First-principles data

the relaxation of a second structure type (r2SCAN) run on half-Heusler YNiSb finished: calculated change of the functional's gap to the ZrBeSi-type form = -0.40 eV, change of volume to the ZrBeSi-type form = -0.3 %
r2SCAN+U run on cryolite-type Na3CrF6 finished: volume = 12.1 Å³/atom; vs expt.: volume = 12.39 Å³/atom (diffraction)
r²SCAN run on LaNiP (space group P63/mmc, no. 194) finished: volume = 19.2 Å³/atom
r²SCAN run on Ba2CoH6(110) (space group Fm-3m, no. 225) finished: work function = 2.34 eV
r2SCAN+rVV10 run on Ho2CTe(0001) (space group P63/mmc, no. 194) finished: surface energy = 1.26 J/m2
r2SCAN linear response run on LaIr2O6 (space group P-31m, no. 162) (remark: above the gap, and may be far too high) finished: magnon bandwidth by linear response = 630 meV
r2SCAN (on a learned potential's structures, which DFT didn't relax again where its forces were small, with any size correction from that potential's own relaxations) run on beta-NaFeO2-type MgSiN2, ion: Mg, by: vacancy, directions: 1 finished: migration barrier for Mg by vacancies along the easiest path = 0.62 eV
PET-MAD corrected by r2SCAN run on CrB-type NiB, temperature: 1600 finished: difference between the largest and the smallest expansion along the cell's axes, from 300 K to 1600 K, in dynamics under a potential corrected by DFT = 8.3 10⁻⁶/K
r2SCANh run on Mg2Pt3O8 (space group P63mc, no. 186) finished: calculated band gap = 2.54 eV
r2SCAN+rVV10 run on CaAl2Si2-type BaMg2As2 finished: volume = 26.7 Å³/atom
r²SCAN run on Sr6ZrO8 (space group Fm-3m, no. 225) finished: net magnetic moment = 0.00 μB/atom
r2SCAN+U with spin-orbit coupling run on FeTaO4 (space group I41md) finished: canting angle = 0.00 °, weak moment per magnetic atom = 0.000 μB
r²SCAN run on TiTa2C3 (space group Immm, no. 71) finished: formation energy = -0.85 eV/atom
r²SCAN run on Fe3Co4(107) (space group I4/mmm, no. 139) finished: surface energy = 2.68 J/m2
GGA-PBEsol run on CrCoIr2 (space group Pmmn) finished: volume = 12.3 Å³/atom
r²SCAN run on HfTaB2 (space group Amm2) finished: formation energy = -0.83 eV/atom